K4Na2Mn2O7 (space group No. 14) by PBE+U -> calculated band gap on the k-point mesh, which may exceed the true gap (0 if below 0.1 eV) 1.39 eV
Sc6Y2CN (space group No. 225) by PBE -> density of states N(E) averaged over approximately EF ± 0.2 eV 1.774 states/eV per atom, polycrystalline shear modulus in the Voigt-Reuss-Hill approximation 23.06 GPa, Young's modulus (Voigt–Reuss–Hill average) 62.73 GPa, elastic stiffness constant C11 97.79 GPa, elastic stiffness constant C12 63.29 GPa, elastic stiffness constant C44 28.01 GPa
ordered GeS0.75Se0.25Te (space group No. 156), at the lattice parameters of Sn4S3SeTe4 by rev-vdW-DF2 -> mean nearest-neighbour distance 2.742 angstrom, mean bond length between the Ge site and its 6 nearest neighbours 2.867 angstrom
delafossite PdCoO2, (0001)-plane biaxial strain: +2% by PBEsol (remark: doubtful) -> density of states N(E) averaged over approximately EF ± 0.2 eV 0.157 states/eV per atom
rorisite (CaFCl), (100)-plane biaxial strain: +1.2% by PBE -> c-axis length 7.042 angstrom, crystallographic density Dx 2.913 g/cm3, mean nearest-neighbour distance 2.566 angstrom, min. F–1NN distance 2.355 angstrom, longest F bond length in the first coordination shell 2.393 angstrom, (100) out-of-plane strain -0.837 %; vs measured: unstrained CaFCl (P4/nmm): a = 3.89, c = 6.81 Å (X-ray diffraction)
Sn2ZnTe3 (space group P-3m1) by r2SCAN -> unit-cell parameter a 4.350 angstrom, c-axis length 10.68 angstrom, crystallographic density Dx 6.506 g/cm3, mean nearest-neighbour distance 3.043 angstrom
NbW2MoSe8 (space group Pmm2) by PET-OMat-S (machine-learned potential) (remark: doubtful: it includes the strain energy of another functional's geometry) -> formation energy per atom -0.65 eV per atom
V2O3 (space group No. 166) by LDA -> formation energy per atom -2.15 eV per atom; vs measured: V2O3 (R-3c): formation enthalpy -1300 kJ/mol (298 K)
LiMo2O4 (space group No. 227) by r2SCAN -> density of states N(E) averaged over approximately EF ± 0.4 eV 0.455 states/eV per atom
InBP2 (space group No. 115) by PBEsol -> elastic-constant Debye temperature TD 451.4 K
ordered Ga0.5In0.5Co3N (space group No. 123) by PBEsol -> crystallographic density Dx 8.991 g/cm3, mean nearest-neighbour distance 2.018 angstrom, unit-cell parameter a 3.736 angstrom, c-axis length 7.490 angstrom, mean bond length between the Ga site and its 12 nearest neighbours 2.590 angstrom
TaSb2 (space group C2/m) by r2SCAN -> crystallographic density Dx 10.31 g/cm3, mean nearest-neighbour distance 2.860 angstrom, unit-cell parameter a 10.28 angstrom, length of lattice vector b 3.691 angstrom, c-axis length 8.359 angstrom, lattice parameter β (conventional cell) 120.5 deg; vs measured: a = 10.225, b = 3.646, c = 8.295 Å (monoclinic, powder XRD, on the paper's own axes)
ordered Sn0.5Si0.5O2 (space group No. 3), -3% [010] uniaxial strain by rigid-ion Morse (force field) -> volume 14.4 Å³/atom
BaSrZr2O6 (space group Amm2), +1.5% biaxial strain in the (100) plane by rigid-ion Morse (force field) (remark: doubtful) -> E_strain 8.340 meV per atom, mean in-plane stress σ∥ (positive = tensile) 5.867 GPa
LaCN2Cl (space group No. 11), (001)-plane biaxial strain: +1.5% by PBEsol -> E_strain 4.036 meV per atom, mean in-plane stress σ∥ (positive = tensile) 2.840 GPa
SnSb2Se2Te2, free-standing 2D crystal by LDA -> average two-dimensional elastic modulus E2D 79.04 N/m